Simulation summary

Crystal & Symmetry & Case & Functional & Remark & Result & expt. \\
\hline
rhombohedral In7As6Sb & R3m & Hg dopant on an In site (Hg_In) (site 1 of 7), with 14.3% mercury & PBEsol & doubtful: the k-mesh, or the interpolation on it, may be too coarse & a 4.334 Å; c-axis length 74.96 Å; mean dopant-site bond length (CN = 4) 2.642 Å; change in average atomic volume -0.190 % & - \\
Ag2PdSn & Pmmn & - & LDA & - & a 4.633 Å; b-axis length 5.582 Å; c-axis length 5.154 Å; ρ 10.98 g/cm3; nearest-neighbor distance averaged over all atoms 2.768 Å; shortest nearest-neighbor distance 2.763 Å & - \\
L10 CuNi & P4/mmm & Al substituting for Ni, 1 in 16 & PBEsol & - & a 2.476 Å; c-axis length 3.545 Å; mean dopant-site bond length (CN = 12) 2.505 Å; change in average atomic volume 0.811 % & - \\
GeSi2N4 & P21/m & Ce substituting for Si (site 1 of 2), 1 in 8 & PBEsol & - & a 8.063 Å; b-axis length 3.042 Å; c-axis length 7.902 Å; mean dopant-site bond length (CN = 4) 2.109 Å; change in average atomic volume 6.591 % & - \\
rock-salt LaSe & Fm-3m & - & PBE & - & a 6.104 Å; ρ 6.365 g/cm3; nearest-neighbor distance averaged over all atoms 3.052 Å; shortest nearest-neighbor distance 3.052 Å & a = 6.063 Å (X-ray diffraction) \\
Mo2Cr2CN3 & P3m1 & - & PBEsol & - & a 2.792 Å; c-axis length 10.65 Å & - \\
cubic ordered PbSe0.25S0.75 & Pm-3m & - & PBEsol & - & a 5.957 Å & - \\
monoclinic HfSnS2Se2 & P2/m & - & PBE+D3(BJ) & - & a 5.907 Å; b-axis length 3.702 Å; c-axis length 6.469 Å; ρ 6.097 g/cm3; nearest-neighbor distance averaged over all atoms 2.606 Å; β (conventional cell) 91.75 degrees & - \\
orthorhombic FePtPdNi & Pmmm & Ge dopant on a Ni site (Ge_Ni), with 25% germanium & PBE & - & a 3.622 Å; b-axis length 3.905 Å; c-axis length 3.933 Å; mean dopant-site bond length (CN = 12) 2.734 Å; change in average atomic volume 1.835 % & - \\
PtPdTe2S2 & Pm & Br substituting for S (next to 2 Pd and 1 Pt), 1 in 8 & r²SCAN+D3(BJ) & doubtful: the cell's symmetry or starting geometry may have kept it from a lower structure & a 4.978 Å; b-axis length 3.824 Å; c-axis length 6.661 Å; mean dopant-site bond length (CN = 3) 2.693 Å; change in average atomic volume 2.935 % & - \\
tetragonal Zn6STe5 & P-4m2 & - & r²SCAN & - & a 4.247 Å; c-axis length 17.89 Å & - \\
cubic ZrCo2 & Fd-3m & - & PBEsol & - & a 6.809 Å & a = 6.94 Å (MgCu2 type) \\
HfZrSi2 & P21/m & - & PBE & - & a 5.286 Å; b-axis length 3.801 Å; c-axis length 6.959 Å; ρ 7.740 g/cm3; nearest-neighbor distance averaged over all atoms 2.603 Å; β (conventional cell) 90.13 degrees & - \\
triclinic ordered In0.75Ga0.25P & P1 & - & r²SCAN & - & a 4.089 Å; b-axis length 7.094 Å; c-axis length 7.104 Å & - \\
tetragonal NbP & I41md & - & PBEsol & - & a 3.319 Å; c-axis length 11.28 Å; ρ 6.621 g/cm3; nearest-neighbor distance averaged over all atoms 2.517 Å; shortest nearest-neighbor distance 2.517 Å & a = 3.334, c = 11.373 Å (single crystal, single-crystal X-ray diffraction), density 6.54 g/cm³ (tetragonal, theoretical density) \\
rhombohedral InGaO3 & R-3 & - & PBE & - & a 5.298 Å; c-axis length 14.30 Å & - \\
SnSSe & P3m1 & - & PBE+D3(BJ) & - & a 3.748 Å; c-axis length 11.87 Å & - \\
tetragonal ordered Cd0.75Zn0.25S & P-42m & biaxially strained by -0.5% in the (001) plane & PBEsol & - & a 5.676 Å; c-axis length 5.745 Å & - \\
rhombohedral Pb2SnTiO6 & R3m & - & PBEsol & - & a 5.669 Å; c-axis length 13.99 Å & - \\
tetragonal SnCSi6 & P-42m & Sb dopant on a Si site (Sb_Si) (next to 1 C), 1 in every 24 substituted & LDA & - & a 5.320 Å; c-axis length 5.241 Å; mean separation between the doped site and its nearest neighbour (NN) 2.366 Å; change in average atomic volume 2.242 % & - \\
WMoSi4 & - & (100) film, about 8 Å thick ({001} on the underlying tetragonal axes) & PBEsol & - & a 3.201 Å; b-axis length 6.401 Å; nearest-neighbor distance averaged over all atoms 2.538 Å; vertical distance between the top and bottom atoms 6.323 Å & - \\
Na3N & P6/mmm & - & PBEsol & - & a 4.426 Å; c-axis length 4.719 Å; ρ 1.722 g/cm3; nearest-neighbor distance averaged over all atoms 2.457 Å; shortest nearest-neighbor distance 2.359 Å & - \\
cubic YCu & Pm-3m & - & PBE & - & a 3.482 Å; ρ 5.998 g/cm3; nearest-neighbor distance averaged over all atoms 3.015 Å; average distance d_avg from Cu to the 8 nearest atoms 3.015 Å & a = 3.477 Å (300 K) \\
CdHgBr4 & P-4m2 & Al substituting for Cd, under +2% of biaxial strain in the (001) plane, 1 in 4 & PBE+D3(BJ) & - & a 4.257 Å; c-axis length 10.78 Å; mean dopant-site bond length (CN = 4) 2.353 Å; change in average atomic volume -2.429 % & - \\
tetragonal TiHf2C2N & I4mm & Mo dopant on a Hf site (Mo_Hf) (next to 2 C and 4 N), 1 in every 10 substituted & PBEsol & - & a 3.160 Å; c-axis length 13.40 Å; mean dopant-site bond length (CN = 6) 2.248 Å; change in average atomic volume -1.190 % & - \\
monoclinic H4CdZnO4 & P2/m & - & r²SCAN+D3(BJ) & - & a 4.537 Å; b-axis length 3.325 Å; c-axis length 5.839 Å; ρ 4.634 g/cm3; nearest-neighbor distance averaged over all atoms 1.212 Å; β (conventional cell) 90.04 degrees & - \\
triclinic InGa3GeO8 & P1 & - & LDA & - & a 3.033 Å; b-axis length 6.263 Å; c-axis length 7.984 Å & - \\
cubic IrO2 & Pa-3 & Cr dopant on an Ir site (Cr_Ir), 1 in every 8 substituted & r²SCAN & - & a 4.866 Å; mean dopant-site bond length (CN = 6) 1.976 Å; change in average atomic volume -0.882 % & - \\
trigonal Hf3Ta2S6Se4 & P3m1 & P dopant on a Se site (P_Se) (site 4 of 4), 1 in every 12 substituted & PBE+D3(BJ) & - & a 3.526 Å; c-axis length 29.36 Å; mean dopant-site bond length (CN = 3) 2.552 Å; change in average atomic volume -0.928 % & - \\
tetragonal YVO4 & I41/amd & - & PBEsol & - & a 7.111 Å; c-axis length 6.242 Å & a = 7.119, c = 6.29 Å (single crystal, 300 K) \\
rhombohedral ordered Ga0.25Al0.75Sb & R3m & Si dopant on a Sb site (Si_Sb) (site 1 of 4), 1 in every 16 substituted & r²SCAN & - & a 4.336 Å; c-axis length 42.66 Å; mean dopant-site bond length (CN = 4) 2.465 Å; change in average atomic volume -1.589 % & - \\
hexagonal SnReS4 & P-6m2 & As dopant on a S site (As_S) (next to 3 Re), 1 in every 16 substituted & PBE+D3(BJ) & - & a 3.411 Å; c-axis length 11.65 Å; mean dopant-site bond length (CN = 3) 2.605 Å; change in average atomic volume -0.348 % & - \\